Computed values

In the lab, ZnTe (F-43m) shows a thermal conductivity of 18 W/(m K) (300 K). At the Boltzmann equation in r2SCAN+rVV10 level, ZnTe (temperature: 300) shows an average lattice thermal conductivity at 300 K from the Boltzmann transport equation with r2SCAN of 20.56 W/m-K, a minimum principal component of κph(300 K) from the BTE at the r²SCAN level of 20.56 W/m-K, a lattice thermal conductivity anisotropy ratio κ_max/κ_min at 300 K (BTE, r2SCAN) of 1.00, a mean relative phonon linewidth at 300 K (dispersion-corrected r2SCAN) of 1.1 % and a fraction of the phonon thermal conductivity carried by interband tunneling at 300 K (r2SCAN BTE) of 0.71 %.
According to Boltzmann equation in r2SCAN+rVV10, Cu2CdSnTe2Se2 (space group C2) (temperature: 300, grain: 20) has an average lattice thermal conductivity at 300 K from the Boltzmann transport equation with r2SCAN of 3.95 W/m-K, a minimum principal component of κph(300 K) from the BTE at the r²SCAN level of 3.58 W/m-K, a lattice thermal conductivity anisotropy ratio κ_max/κ_min at 300 K (BTE, r2SCAN) of 1.19, a mean relative phonon linewidth at 300 K (BTE, r2SCAN) of 2.74 %, a fraction of the phonon thermal conductivity carried by interband tunneling at 300 K (r2SCAN BTE) of 2.23 % and a mean phonon thermal conductivity κph at 300 K and 20 nm grain size calculated using r2SCAN with van der Waals corrections of 1.15 W/m-K.
According to Boltzmann equation in r2SCAN, Mg2VO3 (space group I4/mmm) (temperature: 300) (remark: without scattering by spins) has an average lattice thermal conductivity at 300 K from the Boltzmann transport equation with r2SCAN of 33.49 W/m-K, a lowest directional κL at 300 K (r2SCAN) of 22.78 W/m-K and a lattice thermal conductivity anisotropy ratio κ_max/κ_min at 300 K (BTE, r2SCAN) of 1.71.
According to Boltzmann equation in r2SCAN, ScAsS (space group P21/m) (temperature: 300) (remark: without scattering by electrons; metallic, and in good metals electrons carry most of the heat; the lattice part leaves out scattering by electrons, so may be too high) has an average lattice thermal conductivity at 300 K from the Boltzmann transport equation with r2SCAN of 8.76 W/m-K, a lowest directional κL at 300 K (r2SCAN) of 3.68 W/m-K and a maximum-to-minimum directional phonon thermal conductivity ratio at 300 K from the r²SCAN functional of 3.18.
According to Boltzmann equation in r2SCAN, ThZnAsN (space group P4/nmm) (temperature: 300, grain: 20) has an average lattice thermal conductivity at 300 K from the Boltzmann transport equation with r2SCAN of 7.97 W/m-K, a minimum principal component of κph(300 K) from the BTE at the r²SCAN level of 2.27 W/m-K, a lattice thermal conductivity anisotropy ratio κ_max/κ_min at 300 K (BTE, r2SCAN) of 4.77, a mean relative phonon linewidth at 300 K (BTE, r2SCAN) of 1.60 %, a fraction of the phonon thermal conductivity carried by interband tunneling at 300 K (r2SCAN BTE) of 1.00 % and a direction-averaged κL (r2SCAN, 300 K, 20 nm grains) of 3.73 W/m-K.
When CuGaS2 (I-42d) is measured, the thermal conductivity is 9.3 W/(m K) (295 K). At the Boltzmann equation in r2SCAN level, chalcopyrite CuGaS2 (temperature: 300) shows an average lattice thermal conductivity at 300 K from the Boltzmann transport equation with r2SCAN of 11.04 W/m-K, a minimum principal component of κph(300 K) from the BTE at the r²SCAN level of 10.56 W/m-K, a lattice thermal conductivity anisotropy ratio κ_max/κ_min at 300 K (BTE, r2SCAN) of 1.14 and a mode-averaged phonon linewidth normalized by frequency at 300 K with the r2SCAN meta-GGA of 2.8 %.
At the Boltzmann equation in r2SCAN+rVV10 level, ZnAlPSe (space group Pmn21) (temperature: 300) shows an average lattice thermal conductivity at 300 K from the Boltzmann transport equation with r2SCAN of 15.94 W/m-K, a κ_lat along the lowest-conductivity axis (T = 300 K, r2SCAN+rVV10) of 13.97 W/m-K, a lattice thermal conductivity anisotropy κ_max/κ_min at 300 K (dispersion-corrected r2SCAN) of 1.32, a mean relative phonon linewidth at 300 K (dispersion-corrected r2SCAN) of 0.7 % and a fraction of the phonon thermal conductivity carried by interband tunneling at 300 K (r2SCAN BTE) of 0.50 %.
According to Boltzmann equation in r2SCAN+rVV10, AgGa2AsSe2 (space group I-4m2) (temperature: 300, grain: 1) has an average lattice thermal conductivity at 300 K from the Boltzmann transport equation with r2SCAN of 1.71 W/m-K, a minimum principal component of κph(300 K) from the BTE at the r²SCAN level of 0.73 W/m-K, a lattice thermal conductivity anisotropy ratio κ_max/κ_min at 300 K (BTE, r2SCAN) of 3.01, a mean relative phonon linewidth at 300 K (BTE, r2SCAN) of 3.90 %, a fraction of the phonon thermal conductivity carried by interband tunneling at 300 K (r2SCAN BTE) of 6.55 % and an average lattice thermal conductivity at 300 K for a grain size of 1 nm (BTE, r2SCAN) of 0.413 W/m-K.
At the Boltzmann equation in r2SCAN+rVV10 level, Cd5Te4S (space group I-4) (temperature: 300) shows an average lattice thermal conductivity at 300 K from the Boltzmann transport equation with r2SCAN of 3.55 W/m-K, a minimum principal component of κph(300 K) from the BTE at the r²SCAN level of 3.15 W/m-K, a lattice thermal conductivity anisotropy ratio κ_max/κ_min at 300 K (BTE, r2SCAN) of 1.19 and a mean relative phonon linewidth at 300 K (dispersion-corrected r2SCAN) of 2.7 %.
At the Boltzmann equation in r2SCAN level, YWN2 (space group P-1) (temperature: 300, grain: 20) (remark: without scattering by electrons) shows an average lattice thermal conductivity at 300 K from the Boltzmann transport equation with r2SCAN of 13.37 W/m-K, a minimum principal component of κph(300 K) from the BTE at the r²SCAN level of 10.94 W/m-K, a lattice thermal conductivity anisotropy ratio κ_max/κ_min at 300 K (BTE, r2SCAN) of 1.38 and a direction-averaged κL (r2SCAN, 300 K, 20 nm grains) of 4.83 W/m-K.
At the Boltzmann equation in r2SCAN level, ScCrO3 (space group R3c) (temperature: 300) (remark: without scattering by spins) shows an average lattice thermal conductivity at 300 K from the Boltzmann transport equation with r2SCAN of 21.42 W/m-K, a lowest directional κL at 300 K (r2SCAN) of 20.81 W/m-K and a maximum-to-minimum directional phonon thermal conductivity ratio at 300 K from the r²SCAN functional of 1.09.
According to Boltzmann equation in r2SCAN+rVV10, Cu2CdSiS4 (space group I-42m) (temperature: 300) has an average lattice thermal conductivity at 300 K from the Boltzmann transport equation with r2SCAN of 4.56 W/m-K, a minimum principal component of κph(300 K) from the BTE at the r²SCAN level of 3.81 W/m-K, a lattice thermal conductivity anisotropy ratio κ_max/κ_min at 300 K (BTE, r2SCAN) of 1.29 and a mean relative phonon linewidth at 300 K (dispersion-corrected r2SCAN) of 3.1 %.
At the Boltzmann equation in r2SCAN level, CuZn2InSe4 (space group I-42m) shows an average lattice thermal conductivity at 300 K from the Boltzmann transport equation with r2SCAN of 8.24 W/m-K, a minimum principal component of κph(300 K) from the BTE at the r²SCAN level of 8.23 W/m-K, a lattice thermal conductivity anisotropy ratio κ_max/κ_min at 300 K (BTE, r2SCAN) of 1.01, a mean relative phonon linewidth at 300 K (BTE, r2SCAN) of 1.83 % and a fraction of the phonon thermal conductivity carried by interband tunneling at 300 K (r2SCAN BTE) of 1.75 %.
According to Boltzmann equation in r2SCAN, Cu2CdSiTeS3 (space group Pmn21) (temperature: 300) has an average lattice thermal conductivity at 300 K from the Boltzmann transport equation with r2SCAN of 3.21 W/m-K, a lowest directional κL at 300 K (r2SCAN) of 2.62 W/m-K, a maximum-to-minimum directional phonon thermal conductivity ratio at 300 K from the r²SCAN functional of 1.38, a mode-averaged phonon linewidth normalized by frequency at 300 K with the r2SCAN meta-GGA of 3.4 % and a fraction of the phonon thermal conductivity carried by interband tunneling at 300 K (r2SCAN BTE) of 3.19 %.
According to Boltzmann equation in r2SCAN, ZnBeO2 (space group Pna21) (temperature: 300) has an average lattice thermal conductivity at 300 K from the Boltzmann transport equation with r2SCAN of 22.86 W/m-K, a minimum principal component of κph(300 K) from the BTE at the r²SCAN level of 20.73 W/m-K, a lattice thermal conductivity anisotropy ratio κ_max/κ_min at 300 K (BTE, r2SCAN) of 1.16, a mode-averaged phonon linewidth normalized by frequency at 300 K with the r2SCAN meta-GGA of 0.9 % and a r2SCAN coherence fraction κC/(κP + κC) at 300 K of 1.62 %.
According to Boltzmann equation in r2SCAN, Sc3InS6 (space group C2/c) (temperature: 300) has an average lattice thermal conductivity at 300 K from the Boltzmann transport equation with r2SCAN of 2.23 W/m-K, a minimum principal component of κph(300 K) from the BTE at the r²SCAN level of 1.97 W/m-K, a lattice thermal conductivity anisotropy ratio κ_max/κ_min at 300 K (BTE, r2SCAN) of 1.25, a mean relative phonon linewidth at 300 K (BTE, r2SCAN) of 2.53 % and a fraction of the phonon thermal conductivity carried by interband tunneling at 300 K (r2SCAN BTE) of 15.37 %.
In experiments on Cu2SiS3 (Cc), the thermal conductivity is 1.2 W/(m K) (low-temperature allotrope, polycrystal, 298 K). At the Boltzmann equation in r2SCAN level, monoclinic Cu2SiS3 (temperature: 300) shows an average lattice thermal conductivity at 300 K from the Boltzmann transport equation with r2SCAN of 4.44 W/m-K, a lowest directional κL at 300 K (r2SCAN) of 4.12 W/m-K, a maximum-to-minimum directional phonon thermal conductivity ratio at 300 K from the r²SCAN functional of 1.23, a mode-averaged phonon linewidth normalized by frequency at 300 K with the r2SCAN meta-GGA of 3.8 % and a fraction of the phonon thermal conductivity carried by interband tunneling at 300 K (r2SCAN BTE) of 3.50 %.
At the Boltzmann equation in r2SCAN+rVV10 level, MgHgSe2 (space group I-42d) (temperature: 300) shows an average lattice thermal conductivity at 300 K from the Boltzmann transport equation with r2SCAN of 0.63 W/m-K, a minimum principal component of κph(300 K) from the BTE at the r²SCAN level of 0.60 W/m-K, a lattice thermal conductivity anisotropy ratio κ_max/κ_min at 300 K (BTE, r2SCAN) of 1.12, a mean relative phonon linewidth at 300 K (BTE, r2SCAN) of 6.00 % and a fraction of the phonon thermal conductivity carried by interband tunneling at 300 K (r2SCAN BTE) of 19.00 %.
According to Boltzmann equation in r2SCAN, AgTaWO6 (space group Pna21) (temperature: 300) has an average lattice thermal conductivity at 300 K from the Boltzmann transport equation with r2SCAN of 1.49 W/m-K, a lowest directional κL at 300 K (r2SCAN) of 1.39 W/m-K, a lattice thermal conductivity anisotropy ratio κ_max/κ_min at 300 K (BTE, r2SCAN) of 1.13, a mean relative phonon linewidth at 300 K (BTE, r2SCAN) of 4.24 % and a fraction of the phonon thermal conductivity carried by interband tunneling at 300 K (r2SCAN BTE) of 45.58 %.
At the Boltzmann equation in r2SCAN+rVV10 level, Sn3Se4 (space group Pbam) (temperature: 300) (remark: without scattering by electrons) shows an average lattice thermal conductivity at 300 K from the Boltzmann transport equation with r2SCAN of 1.11 W/m-K, a minimum principal component of κph(300 K) from the BTE at the r²SCAN level of 0.73 W/m-K and a lattice thermal conductivity anisotropy ratio κ_max/κ_min at 300 K (BTE, r2SCAN) of 2.50.
At the Boltzmann equation in r2SCAN level, ZrGe2O6 (space group P42/mnm) (temperature: 300) shows an average lattice thermal conductivity at 300 K from the Boltzmann transport equation with r2SCAN of 9.66 W/m-K, a lowest directional κL at 300 K (r2SCAN) of 9.06 W/m-K, a lattice thermal conductivity anisotropy ratio κ_max/κ_min at 300 K (BTE, r2SCAN) of 1.20, a mean relative phonon linewidth at 300 K (BTE, r2SCAN) of 2.26 % and a fraction of the phonon thermal conductivity carried by interband tunneling at 300 K (r2SCAN BTE) of 7.81 %.
At the Boltzmann equation in r2SCAN level, Sn2Te5 (space group C2/m) (temperature: 300) (remark: without scattering by electrons) shows an average lattice thermal conductivity at 300 K from the Boltzmann transport equation with r2SCAN of 0.82 W/m-K, a lowest directional κL at 300 K (r2SCAN) of 0.55 W/m-K and a maximum-to-minimum directional phonon thermal conductivity ratio at 300 K from the r²SCAN functional of 2.04.
At the Boltzmann equation in r2SCAN+rVV10 level, Ca2BN (space group Pnma) (temperature: 300, grain: 20) (remark: without scattering by electrons; metallic, and in good metals electrons carry most of the heat; the lattice part leaves out scattering by electrons, so may be too high) shows an average lattice thermal conductivity at 300 K from the Boltzmann transport equation with r2SCAN of 3.24 W/m-K, a minimum principal component of κph(300 K) from the BTE at the r²SCAN level of 1.54 W/m-K, a lattice thermal conductivity anisotropy ratio κ_max/κ_min at 300 K (BTE, r2SCAN) of 3.60 and a direction-averaged κL (r2SCAN, 300 K, 20 nm grains) of 1.89 W/m-K.
According to Boltzmann equation in r2SCAN, pseudobrookite-type Sc2TiO5 (temperature: 300) has an average lattice thermal conductivity at 300 K from the Boltzmann transport equation with r2SCAN of 8.97 W/m-K, a lowest directional κL at 300 K (r2SCAN) of 8.12 W/m-K, a maximum-to-minimum directional phonon thermal conductivity ratio at 300 K from the r²SCAN functional of 1.17, a mode-averaged phonon linewidth normalized by frequency at 300 K with the r2SCAN meta-GGA of 2.5 % and a fraction of the phonon thermal conductivity carried by interband tunneling at 300 K (r2SCAN BTE) of 7.61 %.
According to Boltzmann equation in r2SCAN+rVV10, ScGe3Te6 (space group P-1) (temperature: 300) has an average lattice thermal conductivity at 300 K from the Boltzmann transport equation with r2SCAN of 1.02 W/m-K, a minimum principal component of κph(300 K) from the BTE at the r²SCAN level of 0.52 W/m-K, a lattice thermal conductivity anisotropy ratio κ_max/κ_min at 300 K (BTE, r2SCAN) of 2.61, a mean relative phonon linewidth at 300 K (BTE, r2SCAN) of 1.70 % and a fraction of the phonon thermal conductivity carried by interband tunneling at 300 K (r2SCAN BTE) of 9.00 %.
At the Boltzmann equation in r2SCAN level, In8SbAs7 (space group F-43m) (temperature: 300, grain: 2) (remark: without scattering by electrons) shows an average lattice thermal conductivity at 300 K from the Boltzmann transport equation with r2SCAN of 16.34 W/m-K, a minimum principal component of κph(300 K) from the BTE at the r²SCAN level of 16.34 W/m-K and a lattice thermal conductivity anisotropy ratio κ_max/κ_min at 300 K (BTE, r2SCAN) of 1.00.
At the Boltzmann equation in r2SCAN+rVV10 level, CuGaSnS4 (space group Imma) (temperature: 300) shows an average lattice thermal conductivity at 300 K from the Boltzmann transport equation with r2SCAN of 5.40 W/m-K, a minimum principal component of κph(300 K) from the BTE at the r²SCAN level of 5.03 W/m-K, a lattice thermal conductivity anisotropy ratio κ_max/κ_min at 300 K (BTE, r2SCAN) of 1.14 and a mean relative phonon linewidth at 300 K (dispersion-corrected r2SCAN) of 2.8 %.
According to Boltzmann equation in r2SCAN+rVV10, Ge3TeSe2 (space group P-3m1) (temperature: 300) (remark: without scattering by electrons; metallic, and in good metals electrons carry most of the heat; the lattice part leaves out scattering by electrons, so may be too high) has an average lattice thermal conductivity at 300 K from the Boltzmann transport equation with r2SCAN of 4.11 W/m-K, a κ_lat along the lowest-conductivity axis (T = 300 K, r2SCAN+rVV10) of 0.437 W/m-K and a lattice thermal conductivity anisotropy ratio κ_max/κ_min at 300 K (BTE, r2SCAN) of 13.63.
At the Boltzmann equation in r2SCAN+rVV10 level, Ag2CuAsS4 (space group Pc) (temperature: 300) shows an average lattice thermal conductivity at 300 K from the Boltzmann transport equation with r2SCAN of 0.42 W/m-K, a minimum principal component of κph(300 K) from the BTE at the r²SCAN level of 0.34 W/m-K, a lattice thermal conductivity anisotropy ratio κ_max/κ_min at 300 K (BTE, r2SCAN) of 1.33 and a mean relative phonon linewidth at 300 K (dispersion-corrected r2SCAN) of 6.4 %.
At the Boltzmann equation in r2SCAN level, Ga2Al4O9 (space group C2/m) (temperature: 300, grain: 20) shows an average lattice thermal conductivity at 300 K from the Boltzmann transport equation with r2SCAN of 20.31 W/m-K, a minimum principal component of κph(300 K) from the BTE at the r²SCAN level of 17.66 W/m-K, a lattice thermal conductivity anisotropy ratio κ_max/κ_min at 300 K (BTE, r2SCAN) of 1.26, a mean relative phonon linewidth at 300 K (BTE, r2SCAN) of 0.85 %, a fraction of the phonon thermal conductivity carried by interband tunneling at 300 K (r2SCAN BTE) of 3.62 % and a direction-averaged κL (r2SCAN, 300 K, 20 nm grains) of 5.74 W/m-K.
According to Boltzmann equation in r2SCAN+rVV10, CuHg2AlTe4 (space group I-42m) (temperature: 300, grain: 50) has an average lattice thermal conductivity at 300 K from the Boltzmann transport equation with r2SCAN of 1.43 W/m-K, a minimum principal component of κph(300 K) from the BTE at the r²SCAN level of 0.95 W/m-K, a lattice thermal conductivity anisotropy ratio κ_max/κ_min at 300 K (BTE, r2SCAN) of 1.76, a mean relative phonon linewidth at 300 K (BTE, r2SCAN) of 4.06 %, a fraction of the phonon thermal conductivity carried by interband tunneling at 300 K (r2SCAN BTE) of 5.71 % and a mean phonon thermal conductivity κph at 300 K and 50 nm grain size calculated using r2SCAN with van der Waals corrections of 0.900 W/m-K.
At the Boltzmann equation in r2SCAN level, Hf2ZrN4 (space group C2/m) (temperature: 300) shows an average lattice thermal conductivity at 300 K from the Boltzmann transport equation with r2SCAN of 12.31 W/m-K, a minimum principal component of κph(300 K) from the BTE at the r²SCAN level of 9.15 W/m-K, a lattice thermal conductivity anisotropy ratio κ_max/κ_min at 300 K (BTE, r2SCAN) of 1.83, a mean relative phonon linewidth at 300 K (BTE, r2SCAN) of 1.64 % and a fraction of the phonon thermal conductivity carried by interband tunneling at 300 K (r2SCAN BTE) of 2.31 %.